First-principles data

V2BC [No. 38]
functional: MACE-MPA-0 (machine-learned potential)
V/N: 9 A^3/atom

MgZnO2 [No. 160], biaxial ε∥ = +2%, (0001) plane
functional: LDA
strain energy per atom: 6.810 meV atom⁻¹
average in-plane normal stress (+ tensile, − compressive): 5.278 GPa

MgLu3O [No. 221], biaxial ε∥ = +1%, (111) plane
functional: PET-OMAD-S (machine-learned potential)
remark: without LO-TO splitting
top zone-centre optical mode: 348 cm^-1

TiMoS3Te [No. 156], 4 GPa
functional: rVV10
remark: without LO-TO splitting
top zone-centre optical mode: 435 cm^-1

PbSn2ZnSe4 [No. 8]
functional: PBEsol0+SOC
V/N: 27 A^3/atom

CsRbNaAlH6 [No. 216]
functional: LDA
V/N: 14 A^3/atom

LaMn2SbAs [No. 63]
functional: PET-OMat-S (machine-learned potential)
remark: doubtful: it relaxed to a cell whose proportions differ from the given one's by over 8%
lowest Γ-point phonon frequency excluding acoustic modes (imaginary reported as negative): 74.23 cm^-1

zinc-blende aluminum arsenide
functional: r2SCAN
length of lattice vector a: 5.677 Å
density ρ: 3.700 g/cm^3
mean NN distance: 2.458 Å
minimum distance from Al to its nearest neighbors: 2.458 Å
d_max from Al to its first coordination shell: 2.458 Å
measured: a = 5.62 Å (zincblende, 298 K), density = 3.76 g/cm³ (zincblende)

BaYZn4 [No. 12]
functional: SG4
V/N: 23 A^3/atom

Nb5Mo [No. 65]
functional: OFR2
near-Fermi-level density of states (DOS, window half-width ≈ 0.2 eV): 1.257 states/eV per atom

InAlBAs3 [No. 8]
functional: HSE06
calculated band gap: 1.0 eV

cesium zirconium iodide [No. 225]
functional: HSE12
calculated band gap: 3.1 eV

Ca2TaNO3 [No. 63]
functional: SCAN
remark: doubtful: it includes the strain energy of another functional's geometry
enthalpy of formation: -2.8 eV/atom

SrAg2Cu [R3m]
functional: PBEsol
c13: 26.79 GPa
c33: 60.08 GPa
c44: 16.27 GPa
unscreened plasma energy averaged over polarisation directions: 5.440 eV
Drude ħω_p (ab-plane component): 5.986 eV
Drude plasma frequency for light polarized along c: 4.139 eV

PdCu6Zn [No. 123]
functional: vdW-DF3-opt1
calculated band gap: 0.0 eV

Sc2FeRuIn2 [No. 38], uniaxial ε_[100] = +3.6%, ε⊥ = 0
functional: r²SCAN+rVV10
strain energy per atom: 15.34 meV atom⁻¹
uniaxial tensile stress (negative in compression): 7.496 GPa

Cs5CuSb2 [No. 166]
functional: r²SCAN+D3(BJ)
calculated direct band gap: 1.549 eV

CsScS2 [P-3m1]
functional: HSE06
calculated band gap: 2.7 eV

CaAuZn2Sn [No. 107]
functional: MACE-MPA-0 (machine-learned potential)
lowest Γ-point phonon frequency excluding acoustic modes (imaginary reported as negative): 44.41 cm^-1

indium niobate [No. 13]
functional: evGW0@r²SCAN
calculated band gap: 5.1 eV

ScBiSb2Se2Te4 [Pm]
functional: LDA
remark: doubtful: it includes the strain energy of another functional's geometry
mixing enthalpy with respect to Pm ScSb3Se2Te4 and Pm ScBi3Se2Te4: -4.415 meV atom⁻¹

wurtzite magnesium selenide, biaxial ε∥ = +2.4%, (11-20) plane
functional: r2SCAN
strain energy per atom: 7.155 meV atom⁻¹
average in-plane normal stress (+ tensile, − compressive): 1.874 GPa

In2Al5As4P3 [No. 160]
functional: optB88-vdW
remark: doubtful: it includes the strain energy of another functional's geometry
enthalpy of formation: -0.5 eV/atom

CuAg [P-6m2]
functional: PBEsol
V/N: 14 A^3/atom

Nb4B2SnSe [No. 187]
functional: r2SCAN
enthalpy of formation: -0.7 eV/atom

Ta2V3 [No. 69], 12 GPa
functional: r²SCAN+SOC
near-Fermi-level density of states (DOS, window half-width ≈ 0.2 eV): 1.224 states/eV per atom

La2AgCu [P4/mmm]
functional: r2SCAN
remark: without LO-TO splitting
top zone-centre optical mode: 108 cm^-1

AlGeTe3 [No. 162]
functional: r²SCAN+rVV10
remark: doubtful
me*: 0.40 m₀

CaGa2SiP3N [No. 8]
functional: SevenNet-0 (machine-learned potential)
Debye temperature derived from elastic moduli: 311.5 K

La2VAsO8 [No. 119]
functional: r2SCAN
directionally averaged lattice thermal conductivity κL at room temperature: 7.773 W/(m K)
phonon thermal conductivity perpendicular to the c-axis at room temperature: 6.888 W/(m K)
phonon thermal conductivity along the c-axis at room temperature: 9.543 W/(m K)
κl,avg (300 K, no isotope scattering): 7.778 W/(m K)

rock-salt zinc oxide, uniaxial ε_[001] = +1%, ε⊥ = 0
functional: r2SCAN
remark: without LO-TO splitting
top zone-centre optical mode: 242 cm^-1
measured: ZnO (P63mc): highest zone-centre phonon = 552 cm⁻¹ (the silent B1 mode, at 10 K, by inelastic neutron scattering, on a single crystal)

Cu4Sb [No. 87]
functional: HSE12
near-Fermi-level density of states (DOS, window half-width ≈ 0.2 eV): 0.221 states/eV per atom